First-principles data

compound, space group, case, theory, result, experiment
InGa₅As₆, #156, "uniaxial strain ∥ [0001]: -3%, transverse dimensions constant", r²SCAN, frequency of the lowest Γ-point optical mode (negative values denote imaginary frequencies) 34.00 cm^-1, -
TaMoN2, P-3m1, -, SevenNet-l3i5 (machine-learned potential), frequency of the lowest Γ-point optical mode (negative values denote imaginary frequencies) 39.51 cm^-1, -
HfMoN₂F₂, #115, -, SevenNet-l3i5 (machine-learned potential), frequency of the lowest Γ-point optical mode (negative values denote imaginary frequencies) -148.6 cm^-1, -
aluminium nitride, #194, -, DFT-LDA, frequency of the lowest Γ-point optical mode (negative values denote imaginary frequencies) -59.37 cm^-1, -
layered hexagonal scandium(III) nitride, -, -, r²SCAN, frequency of the lowest Γ-point optical mode (negative values denote imaginary frequencies) 263.2 cm^-1; ε_∞ (isotropic average) 6.968; static refractive index n(0) averaged over directions 2.640, "ScN (Fm-3m): electronic permittivity 8.3 (film, spectroscopic ellipsometry), refractive index 2.46"
Al₄TeSe₂S, #160, -, DFT-LDA, frequency of the lowest Γ-point optical mode (negative values denote imaginary frequencies) 22.09 cm^-1, -
Na₂TaNbO₆, #225, at 12 gigapascals, PET-MAD-S 1.6+D3(BJ) (machine-learned potential), frequency of the lowest Γ-point optical mode (negative values denote imaginary frequencies) -196.5 cm^-1, -
Mn7FeNi8, Fmmm, -, GGA-PBE, frequency of the lowest Γ-point optical mode (negative values denote imaginary frequencies) 49.98 cm^-1, -